strontium hafnium selenide (#99) by HSE06@PBE => calculated electronic band gap 1.18 eV
aluminium tantalate (#115) by PBEsol (remark: doubtful: it includes the strain energy of another functional's geometry) => formation enthalpy -2.83 eV per atom
NbTaO₅ (#10) by PBEsol+U (remark: doubtful) => conduction-band effective mass 0.65 m_0
HgAs₂O₆ (#162), (0001) in-plane biaxial strain of +2.25%, no out-of-plane cell relaxation by PBEsol (remark: doubtful) => static ε_r 15.8
Sn₂CuAu (#44), ε_biax = +1% in the (010) plane by PBEsol => density of electronic states g(E) within roughly 0.4 eV on either side of the Fermi level 0.354 states/eV per atom, strain energy per atom 1.975 meV per atom, average in-plane stress (tensile positive) 1.518 GPa
Ga2Al2BP5 (R3m), -4.5% uniaxial strain along [11-20] by PBE => a-axis lattice constant 3.765 Å, cell length c 46.85 Å, crystal density 3.210 g cm⁻³, mean nearest-neighbour distance 2.231 Å, smallest first-neighbour distance of phosphorus 1.975 Å, d_max from P to its first coordination shell 2.373 Å
GaAuLi₂ (#216) by PET-OMAD-S (machine-learned potential) => V/N 14.4 Å³/atom [measured: volume = 14.81 Å³/atom (diffraction)]
tin monoselenide, 2D sheet by WC (remark: doubtful) => E_vac − E_CBM 3.46 eV
lithium tantalate (#167), external pressure of 16 GPa by PBEsol => a-axis lattice constant 5.047 Å, cell length c 13.28 Å, crystal density 8.021 g cm⁻³, mean nearest-neighbour distance 1.866 Å, smallest first-neighbour distance of lithium 1.844 Å, d_max from Li to its first coordination shell 1.844 Å [measured: LiTaO3 (R3c) at ambient pressure: density = 7.454 g/cm³; LiTaO3 (trigonal, R-3c) at ambient pressure: a = 5.22, c = 13.763 Å]
Ca₂SeSO₆ (#31), ε_biax = +2.4% in the (001) plane by PET-OMat-S+D3(BJ) (machine-learned potential) => V/N 14.4 Å³/atom
PtRh3CuAl3 (P4mm) by PET-OMat-S (machine-learned potential) (remark: without LO-TO splitting) => highest-frequency Γ mode without LO–TO splitting 372 1/cm
cobalt (#225), ε_[111] = -0.75%, uniaxial by MEAM (force field) => strain energy per atom 0.546 meV per atom, uniaxial stress (+ tensile, − compressive) -2.111 GPa
AlGaIn₂S₆ (#146), R3 ordering, 50% unlike pairs by PET-OMat-S (machine-learned potential) => formation enthalpy -0.61 eV per atom
Al₅Ti₃ (#47), ε_[100] = +1%, uniaxial by SevenNet-l3i5 (machine-learned potential) => strain energy per atom 0.377 meV per atom, uniaxial stress (+ tensile, − compressive) 0.773 GPa
Co₈MoTaTi₂ (#156) by PET-OMat-S (machine-learned potential) => C44 62.86 GPa
Zn₂NaKF₆ (#225) by LDA => conduction-band effective mass 0.44 m_0